First-principles data

Task: estimate the revPBE+D3 result for CaAlSiN3 (Cc).
Answer: a 9.823 Å, cell length b 5.639 Å, c-axis length 5.022 Å and angle β between lattice vectors a and c 90.18 deg

Experimentally, Fe2B2O5 (P-1) has a = 3.239, b = 6.168, c = 9.387 Å (single crystal, single-crystal X-ray diffraction, on the paper's own axes).
Q: What does HSEsol give for Fe2B2O5 (P-1)?
A: The a is 3.224 Å, the cell length b is 6.096 Å, the c-axis length is 9.281 Å, the unit cell angle ∠(b, c) is 104.36 deg, the angle β between lattice vectors a and c is 90.49 deg and the angle between the a and b axes is 91.70 deg.

When Ni2ZrSn (Fm-3m) is measured, a = 6.27 Å (MnCu2Al type (Heusler), X-ray powder diffraction).
Task: estimate the rVV10 result for Heusler Ni₂ZrSn.
Answer: a 6.351 Å

As measured, Co3S4 (Fd-3m) has a = 9.401 Å (linnaeite, spinel type, 298 K, X-ray diffraction).
Task: estimate the rVV10 result for the cobalt sulfide Co₃S₄ (Fd3̄m, No. 227).
Answer: a 9.425 Å

As measured, InTaO4 (P2/c) has a = 4.832 Å (powder XRD, on the paper's own axes).
Task: estimate the DFT (PBE) result for monoclinic InTaO₄.
Answer: a 4.885 Å, cell length b 5.875 Å and c-axis length 5.218 Å

Experiment gives KMgF3 (Pm-3m) a = 4.008 Å (cubic perovskite).
Task: estimate the PBE0 result for perovskite KMgF₃ (Pm3̄m, No. 221).
Answer: a 4.004 Å

Experiment gives LaNi (Cmcm) a = 3.907, b = 10.81, c = 4.396 Å (on the paper's own axes).
Task: estimate the DFT (PBEsol) result for the La-Ni compound LaNi (Cmcm, No. 63).
Answer: a 3.788 Å, cell length b 10.661 Å and c-axis length 4.296 Å

When Ba2ZnWO6 (Fm-3m) is measured, a = 8.122 Å (experimental value quoted from Iwakura et al.).
Q: What does vdW-DF2 give for cubic double perovskite Ba₂ZnWO₆?
A: The a is 8.350 Å.

Measurements on PbCO3 (Pnma) find a = 5.19 Å (oP20, on the paper's own axes).
Q: What does DFT (PBE) give for cerussite (PbCO₃)?
A: The a is 6.311 Å, the cell length b is 5.233 Å and the c-axis length is 8.560 Å.

Measurements on Li2WO4 (R-3) find a = 14.376, c = 9.616 Å (powder X-ray diffraction).
Task: estimate the MS2 result for Li₂WO₄-I.
Answer: a 14.326 Å and c-axis length 9.541 Å

Q: What does SCAN give for KZn4(BO3)3 (P2/c)?
A: The a is 6.866 Å, the cell length b is 4.981 Å, the c-axis length is 12.466 Å and the angle β between lattice vectors a and c is 92.75 deg.

In experiments on Rb2SnBr6 (Fm-3m), a = 10.6 Å (J1_1 (K2PtCl6 type), diffraction).
Q: What does r2SCANh give for vacancy-ordered double perovskite Rb₂SnBr₆?
A: The a is 10.748 Å.

Q: What does DFT (PBE) give for the barium thorium selenide Ba₃ThSe₇ (Imm2, No. 44)?
A: The a is 5.868 Å, the cell length b is 12.594 Å and the c-axis length is 9.618 Å.

Experiment gives BaS (Fm-3m) a = 6.387 Å (rocksalt, literature experiment).
Q: What does optB88-vdW give for rock-salt BaS (Fm3̄m, No. 225)?
A: The a is 6.392 Å.

Experiment gives BiCu3S3 (P212121) a = 6.706 Å (300 K, powder XRD, on the paper's own axes).
Q: What does HSEsol give for wittichenite (BiCu₃S₃)?
A: The a is 6.620 Å, the cell length b is 7.675 Å and the c-axis length is 10.345 Å.

When IrS2 (Pnma) is measured, a = 19.791, b = 3.567, c = 5.624 Å (diffraction, on the paper's own axes).
Q: What does B3LYP give for the iridium sulfide IrS₂ (Pnma, No. 62)?
A: The a is 20.160 Å, the cell length b is 3.623 Å and the c-axis length is 5.735 Å.

Measurements on LiZnP (F-43m) find a = 5.755 Å (MgAgAs type).
Task: estimate the BEEF-vdW result for the lithium zinc phosphide LiZnP (F4̄3m, No. 216).
Answer: a 5.770 Å

When AgSbO3 (Fd-3m) is measured, a = 10.32 Å (pyrochlore type, X-ray powder diffraction).
Q: What does vdW-DF2 give for AgSbO3 (Fd-3m)?
A: The a is 10.624 Å.

Experimentally, EuS (Fm-3m) has a = 5.968 Å.
Task: estimate the r2SCAN meta-GGA result for rock-salt EuS (Fm3̄m, No. 225).
Answer: a 5.850 Å

Experiment gives Ce2O3 (P-3m1) a = 3.888, c = 6.062 Å (hexagonal).
Q: What does revTPSS give for hexagonal Ce₂O₃?
A: The a is 3.834 Å and the c-axis length is 5.937 Å.

Experimentally, ZnSnAs2 (I-42d) has a = 5.851, c = 11.703 Å (experimental value quoted from earlier work).
Task: estimate the r2SCAN meta-GGA result for chalcopyrite ZnSnAs₂.
Answer: a 5.864 Å and c-axis length 11.765 Å

In the lab, Hg3Se2Br2 (C2/m) shows a = 17.529, b = 9.408, c = 9.775 Å (on the paper's own axes).
Task: estimate the r2SCAN meta-GGA result for Hg3Se2Br2 (C2/m).
Answer: a 17.902 Å, cell length b 9.530 Å, c-axis length 9.918 Å and angle β between lattice vectors a and c 90.61 deg

In the lab, GdAlO3 (Pnma) shows a = 5.29, b = 7.44, c = 5.25 Å (powder XRD, on the paper's own axes).
Task: estimate the RPBE result for GdAlO3 perovskite (Pnma).
Answer: a 5.426 Å, cell length b 7.575 Å and c-axis length 5.321 Å

When LiBaF3 (Pm-3m) is measured, a = 4 Å (perovskite).
Task: estimate the revPBE+D3 result for LiBaF3 (Pm-3m).
Answer: a 4.024 Å

Experiment gives ZrSiS (P4/nmm) a = 3.544, c = 8.055 Å (diffraction).
Q: What does r2SCANh give for ZrSiS (P4/nmm, No. 129)?
A: The a is 3.552 Å and the c-axis length is 8.082 Å.

As measured, ZnWO4 (P2/c) has a = 4.684, b = 5.71, c = 4.922 Å (monoclinic wolframite, powder, diffraction, on the paper's own axes).
Q: What does r2SCAN meta-GGA give for the zinc tungsten oxide ZnWO₄ (P2/c, No. 13)?
A: The a is 4.675 Å, the cell length b is 5.725 Å, the c-axis length is 4.912 Å and the angle β between lattice vectors a and c is 90.57 deg.

When GdPt (Pnma) is measured, a = 7.164, b = 4.458, c = 5.574 Å (diffraction, on the paper's own axes).
Q: What does AM05 give for GdPt (Pnma)?
A: The a is 7.040 Å, the cell length b is 4.474 Å and the c-axis length is 5.555 Å.

Experimentally, Ba4Cu3Ge20 (Pm-3n) has a = 10.676 Å (diffraction).
Task: estimate the DFT (PBEsol) result for Ba4Cu3Ge20 (Pm-3n).
Answer: a 10.618 Å

As measured, MgV2O6 (C2/m) has a = 9.296, b = 3.5, c = 6.741 Å (monoclinic brannerite-type, powder XRD, on the paper's own axes).
Q: What does revPBE give for brannerite-type MgV₂O₆ (C2/m, No. 12) (remark: it relaxed far from the starting structure)?
A: The a is 10.401 Å, the cell length b is 3.149 Å, the c-axis length is 10.342 Å and the angle β between lattice vectors a and c is 107.84 deg.

As measured, NiS (R3m) has a = 9.62, c = 3.16 Å (millerite).
Q: What does vdW-DF-cx give for millerite (NiS)?
A: The a is 9.451 Å and the c-axis length is 3.114 Å.

In the lab, NdIr2 (Fd-3m) shows a = 7.605 Å (diffraction).
Q: What does DFT (PBEsol) give for the Nd-Ir compound NdIr₂ (Fd3̄m, No. 227)?
A: The a is 7.591 Å.

Experimentally, GdB6 (Pm-3m) has a = 4.107 Å (cubic).
Task: estimate the r2SCAN+D4 result for the gadolinium boride GdB₆ (Pm3̄m, No. 221).
Answer: a 4.088 Å